Simulation summary

* monoclinic HfPtS4 (P2/m), (100)-plane biaxial strain: -2.4%: rev-vdW-DF2 cell volume per atom 19.7 A^3/atom
* cubic Pb2SnZrO6 (Fm-3m): MACE-MPA-0 (machine-learned potential) cell volume per atom 14.4 A^3/atom
* monoclinic ZrTiN2 (C2/m), atomic ordering with R-3m symmetry: DFT (LDA) cell volume per atom 10.3 A^3/atom
* tetragonal Cu2S (P4_32_12): DFT-PBEsol cell volume per atom 14.1 A^3/atom; vs experimental value: volume 15.02 Å³/atom (diffraction)
* hexagonal Y3Cr3Co5Sn4 (P6_3mc): DFT-PBE cell volume per atom 17.8 A^3/atom
* orthorhombic LiHgPO4 (Pnma): SevenNet-0 (machine-learned potential) cell volume per atom 12.6 A^3/atom; vs experimental value: LiHgPO4 (P-421m): volume 12.14 Å³/atom (293 K, diffraction)
* orthorhombic Hf2TaC3 (Immm): DFT-PBEsol cell volume per atom 11.7 A^3/atom
* Zr4TaC5 (I4/mmm): DFT-PBEsol cell volume per atom 12.3 A^3/atom
* rhombohedral HfZr2Ti2N5 (R-3m), uniaxial strain ε = +2% along [0001]: DFT-PBEsol cell volume per atom 10.8 A^3/atom
* monoclinic HfTaSe4 (P2/m), (100)-plane biaxial strain: -2.4%: PBE+D3(BJ) cell volume per atom 21.6 A^3/atom
* tetragonal Sr3HfTiO7 (I4mm): DFT-PBE cell volume per atom 14.2 A^3/atom
* Mg4ZnO5 (R-3m): SevenNet-0 (machine-learned potential) cell volume per atom 9.8 A^3/atom
* monoclinic SnWTe4 (P2/m): DFT-PBEsol cell volume per atom 28.1 A^3/atom
* monoclinic Al3B5As8 (Cm), (010)-plane biaxial strain: -1%: PET-MAD-S 1.6 (machine-learned potential) cell volume per atom 17.1 A^3/atom
* B20 NiSi (P213), +1% uniaxial strain along [001]: PET-OMat-S (machine-learned potential) cell volume per atom 11.4 A^3/atom; vs experimental value: unstrained NiSi (Pnma): volume 12.10 Å³/atom (diffraction)
* cubic perovskite BaMoO3 (Pm-3m): DFT-r2SCAN cell volume per atom 13.2 A^3/atom